Computed values

RbFePBr (Cc), +1% uniaxial deformation along [001]
functional: r²SCAN
remark: doubtful
N(E) within ~0.2 eV of EF: 0.545 states/eV per atom

ordered Ba₀.₅Sr₀.₅TiO₃ (Cm), -1% uniaxial deformation along [100]
functional: GGA-PBEsol
longest Sr bond length in the first coordination shell: 2.828 angstrom

SnSi3C4 (P-43m), -1.6% uniaxial strain along [111]
functional: r²SCAN
hole effective mass (harmonic mean over directions): 0.609 m_0
strain energy: 4.301 meV/atom
σ_uniaxial (tensile > 0): -7.469 GPa

Sn4SSe3 (Pm)
functional: rev-vdW-DF2
average volume per atom: 26.7 Å³/atom

K2NiF4-type calcium orthosilicate
functional: MACE-MPA-0 (machine-learned potential)
average volume per atom: 10.9 Å³/atom
lab value: Ca2SiO4 (P21/c): volume = 12.36 Å³/atom (diffraction)

α-elemental iron, +3% equibiaxial strain in (111)
functional: MEAM (force field)
strain energy: 22.93 meV/atom
half-trace of the in-plane stress tensor (compression negative): 9.851 GPa

Ta₂WC₃ (C2/m), at a pressure of 5 GPa
functional: r²SCAN
average volume per atom: 10.7 Å³/atom

Sn5Ge3 (Cm), +1% uniaxial strain along [010]
functional: GGA-PBEsol
calculated energy gap: 0.00 eV

C54 TiSi2 (Fddd), at 4 GPa
functional: RPBE
N(E) within ~0.2 eV of EF: 0.358 states/eV per atom

LiScCu₂O₄ (P4/mmm)
functional: GGA-PBEsol
remark: doubtful: it includes the strain energy of another functional's geometry
E_form: -1.69 eV atom⁻¹

ordered Nb₀.₇₅Ta₀.₂₅O₂ (Cmmm)
functional: r²SCAN
remark: doubtful
average distance from the Ta site to its 6 nearest neighbors: 2.016 angstrom

IrCu2Al3 (Fmm2), at 6 GPa
functional: r²SCAN
longest Cu bond length in the first coordination shell: 2.702 angstrom
volumetric strain: -3.532 %

Mn₂SbPb (P-6m2), -1% equibiaxial strain in (0001)
functional: GGA-PBEsol
net spin moment: 1.63 Bohr magnetons per atom

hcp cobalt metal (P6₃/mmc)
functional: SevenNet-0 (machine-learned potential)
lowest zone-center optical phonon frequency (negative if imaginary): 134.4 1/cm

Ce₃Ga (Pm-3m), at a pressure of 1 GPa
functional: MACE-MPA-0 (machine-learned potential)
lowest zone-center optical phonon frequency (negative if imaginary): 26.05 1/cm

niobium(IV) selenide, 2D slab, both in-plane lattice constants changed by +0.5%
functional: r²SCAN
remark: without LO-TO splitting
highest-frequency Γ mode without LO–TO splitting: 291 1/cm